Calculated properties

## CoNiSi4 [C2/m], +1.5% biaxial strain in the (001) plane
PBEsol results
unit-cell parameter a: 12.69 Å
lattice constant b: 3.825 Å
unit-cell parameter c: 6.462 Å
ρ: 4.961 g/cc
nearest-neighbor distance averaged over all atoms: 2.302 Å
shortest Si–X distance (X in the first shell): 2.282 Å

## Mg2ZnO3 [P-3m1], -2.4% biaxial strain in the (0001) plane, other dimensions held
PBEsol results
strain energy E_s: 15.60 meV atom⁻¹
direction-averaged in-plane stress σ_ip (positive for tension): -11.24 GPa

## Cd3ZnSe4 [P3m1], -0.75% biaxial strain in the (0001) plane
PBE+D3(BJ) results
calculated minimum direct energy gap: 0.655 eV

## ScAlN2 [R-3m]
MACE-MPA-0+D3(BJ) (machine-learned potential) results
atomic volume: 10 Å³/atom

## HfZrTi2N4 [Pmmm], +1.6% biaxial strain in the (010) plane, other dimensions held
r2SCAN results
remark: without LO-TO splitting
ω_max(Γ): 573 1/cm

## lanthanum scandate (LaScO3) [P6_3/mmc]
PBE0 results
calculated energy gap: 5.7 eV
measured: LaScO3 (Pnma): band gap = 6.0 eV (onset of optical conductivity)

## ZnSiO3 [Cm], +1% biaxial strain in the (001) plane
rigid-ion Morse (force field) results
atomic volume: 10 Å³/atom
measured: unstrained ZnSiO3 (C2/c): volume = 11.05 Å³/atom (diffraction)

## MgY6Ag [P-6m2]
RPBE results
atomic volume: 30 Å³/atom

## CdSeMoO6, freestanding sheet, -3% biaxial strain in its plane
r2SCAN results
strain energy E_s: 13.16 meV atom⁻¹
average in-plane stress (tensile positive): -4.635 N/m

## Mg2PCl [P-6m2]
PBE+D4 results
remark: doubtful; without LO-TO splitting
ω_max(Γ): 354 1/cm

## In2GaN3 [Cm], -1.5% biaxial strain in the (010) plane
PBEsol results
remark: doubtful: the gap is so narrow that the bands may be inverted
hole effective mass m_h* harmonically averaged over directions: 0.123 m0

## InGaAl2N4 [P-42m]
PET-OMAD-S+D3(BJ) (machine-learned potential) results
remark: without LO-TO splitting
ω_max(Γ): 684 1/cm